First-principles data

crystal; space group; method; average volume per atom [Å^3/atom]; experimental value
β-Ge3N4; P63/m; vdW-DF-cx; 12; -
BiTl2P2S7; C2/c; vdW-DF-cx; 25; volume 25.30 Å³/atom (175 K, diffraction)
CsIO3 (cesium iodate); R3m; HSEsol; 20; volume 20.37 Å³/atom (296 K, diffraction)
WCl6 (tungsten hexachloride); R-3; r²SCAN; 28; volume 25.50 Å³/atom (diffraction)
bixbyite-type thulium(III) sulfide; -; r²SCAN+D3; 24; volume 24.35 Å³/atom (diffraction)
Na2CdSnS4 (sodium cadmium tin sulfide); C2; r²SCAN0; 26; -
KI (potassium iodide); Fm-3m; PBE+D3; 43; volume 43.78 Å³/atom (diffraction)
Cs2CrO4 (cesium chromate); Pnma; SCAN; 21; volume 20.71 Å³/atom (diffraction)